DFT results

## hafnium oxide in P4₂/nmc, (100) plane strained biaxially by -1.2%
DFT-PBEsol results
atomic volume: 10.8 Å³ per atom
expt.: unstrained HfO2 (P21/c): volume 11.53 Å³/atom (diffraction)

## tin zinc sulfide SnZnS₂ in P3m1
DFT-PBEsol results
atomic volume: 22.3 Å³ per atom

## BaAl2 in Fd-3m
DFT (LDA) results
atomic volume: 24.0 Å³ per atom

## titanium indium silicide Ti₃InSi₂ in P4/mmm
DFT (LDA) results
atomic volume: 15.1 Å³ per atom

## ZnAsSe₂S in P-1
r²SCAN+D3(BJ) results
atomic volume: 22.6 Å³ per atom

## selenium dioxide in Aea2
PBEsol+D3(BJ) results
atomic volume: 14.7 Å³ per atom
expt.: SeO2 (P42/mbc): volume 14.58 Å³/atom (139 K, diffraction)

## Pt-Au-Al compound Pt₃AuAl₈ in Pm-3m
DFT (r2SCAN) results
atomic volume: 17.4 Å³ per atom

## CaAlF6 in Fm-3m
mBEEF results
atomic volume: 16.8 Å³ per atom

## Hf-Ti-Ta-Pd compound HfTiTaPd in P4mm
DFT-PBEsol results
atomic volume: 17.2 Å³ per atom

## scandium nickel silicide Sc₂Ni₂Si in Immm, (001) plane strained biaxially by -1.5%
hybrid DFT (HSE06) results
atomic volume: 15.0 Å³ per atom

## magnesium rhodium boride MgRh₃B in Pm-3m
MACE-MPA-0 (machine-learned potential) results
atomic volume: 13.7 Å³ per atom

## fluorite-type PtGa₂, -1% [001] uniaxial strain
DFT (r2SCAN) results
atomic volume: 17.4 Å³ per atom
expt.: unstrained PtGa2 (Fm-3m): volume 17.21 Å³/atom (diffraction)

## Cd₄SSeTe₂ in P3m1
Stillinger-Weber (force field) results
atomic volume: 29.9 Å³ per atom

## GeZr₂S₃Se₃ in P3m1, (10-10) plane strained biaxially by +1.5%
rVV10 results
atomic volume: 24.2 Å³ per atom

## InSbTe2 in Cm
DFT-PBEsol results
atomic volume: 31.6 Å³ per atom

## body-centered cubic rhodium
MEAM (force field) results
atomic volume: 14.4 Å³ per atom
expt.: Rh (Fm-3m): volume 13.75 Å³/atom (diffraction)

## barium palladium nitride BaPdN in P4₂/mmc
DFT-PBEsol results
atomic volume: 20.3 Å³ per atom

## Pb₃Ge₂S₃Se₂ in R3m
DFT (LDA) results
atomic volume: 23.5 Å³ per atom

## Mg-Nb-Zr compound Mg₂Nb₂Zr in I4/mmm
DFT-PBEsol results
atomic volume: 19.6 Å³ per atom

## indium yttrium aluminum nitride InY₂AlN₄ in I-4
DFT-PBEsol results
atomic volume: 15.1 Å³ per atom

## vanadium tungsten silicide V₃WSi₂ in Fmm2
PET-OMAD-S (machine-learned potential) results
atomic volume: 13.2 Å³ per atom

## vanadium gallium oxide V₃GaO₈ in Cm, -1.2% [010] uniaxial strain
r²SCANh results
atomic volume: 11.2 Å³ per atom

## L12 Cu₃Al
hybrid DFT (HSE06) results
atomic volume: 12.5 Å³ per atom

## LuMgNO in P4/mmm, (110) plane strained biaxially by +2%
DFT-PBEsol results
atomic volume: 12.1 Å³ per atom

## Y-Co-Al compound Y₂Co₃Al in R-3m
DFT-PBEsol results
atomic volume: 15.4 Å³ per atom

## Rb2NaRhH6 in P-3m1
hybrid DFT (HSE06) results
atomic volume: 18.1 Å³ per atom

## MgZnO2 in C2/m, at 5 GPa
rigid-ion Morse (force field) results
atomic volume: 9.0 Å³ per atom

## tantalum titanium silicide TaTiSi₂ in Pmn2₁
DFT (r2SCAN) results
atomic volume: 14.9 Å³ per atom

## tungsten molybdenum silicide W₂MoSi in Ama2
PET-MAD-S 1.6 (machine-learned potential) results
atomic volume: 14.8 Å³ per atom

## FeSi-type RuSi in P213, -3% uniaxial strain along [001]
hybrid DFT (HSE06) results
atomic volume: 12.7 Å³ per atom

## NiAg3 in I4/mmm
DFT (r2SCAN) results
atomic volume: 15.5 Å³ per atom

## Ta-Nb-W-Mn compound TaNbWMn in Imm2
MACE-MPA-0 (machine-learned potential) results
atomic volume: 15.9 Å³ per atom